Within r2SCAN+D4, EuIrGe3 (I4mm, tetragonal) is found to have an energy of formation of -0.65 eV per atom. Within B3LYP, Li2In2GeS6 (Cc) is found to have an energy of formation of -0.92 eV per atom. Within LDA, GdPd (Cmcm, orthorhombic) is found to have an energy of formation of -0.86 eV per atom. In the lab, it shows a formation enthalpy of -165 kJ/mol, or -0.856 eV/atom (298 K, high temperature calorimetry). CaTa4O11 (P6322, hexagonal) was studied in r2SCAN+rVV10, where its energy of formation equals -3.25 eV per atom. Within PBE+D3, C15 ZrZn2 (Fd-3m) is found to have an energy of formation of -0.33 eV per atom. When it is measured, the formation enthalpy is -148 kJ/mol (298 K). CsYZnSe3 (Cmcm) was studied in rev-vdW-DF2, where its energy of formation equals -1.46 eV per atom. Fe2SiO4 (Pnma, orthorhombic) was studied in vdW-DF2, where its energy of formation equals -1.92 eV per atom. As measured, it has a formation enthalpy of -1479.3 kJ/mol, or -2.1903 eV/atom (fayalite, 298 K). Within r2SCAN+D4, Bi2O2Se (I4/mmm, tetragonal) is found to have an energy of formation of -1.10 eV per atom. As measured, Bi2O2Se (I4/mmm) has a formation enthalpy of -438 kJ/mol, or -0.907 eV per atom (give or take 0.035, at 298 K, from decomposition pressures). Within optB86b-vdW, KZn4(BO3)3 (P2/c) is found to have an energy of formation of -2.05 eV per atom. Within optB86b-vdW, LBO (LiB3O5) is found to have an energy of formation of -2.54 eV per atom. Experiment gives it a formation enthalpy of -1113.7 kcal/mol for Li2B6O10 (polycrystal, 298 K, solution calorimetry). Within RPBE, C15 YFe2 (Fd-3m) is found to have an energy of formation of -0.06 eV per atom. Within BEEF-vdW, orthorhombic BiTaO4 is found to have an energy of formation of -2.24 eV per atom. Within r2SCANh, Eu9MgB20O41S2 (P63/m, hexagonal) is found to have an energy of formation of -2.88 eV per atom. orthorhombic La4Ni3O10 (Cmce, orthorhombic) was studied in PBE+D3, where its energy of formation equals -2.42 eV per atom. α-Na2B4O7 was studied in revPBE, where its energy of formation equals -2.25 eV per atom. Experiment gives it a formation enthalpy of -3284.9 kJ/mol (triclinic, 298 K). CaC2 (I4/mmm, tetragonal) was studied in revPBE+D3, where its energy of formation equals -0.02 eV per atom. Measurements on it find a formation enthalpy of -59.8 kJ/mol (C11, 298 K).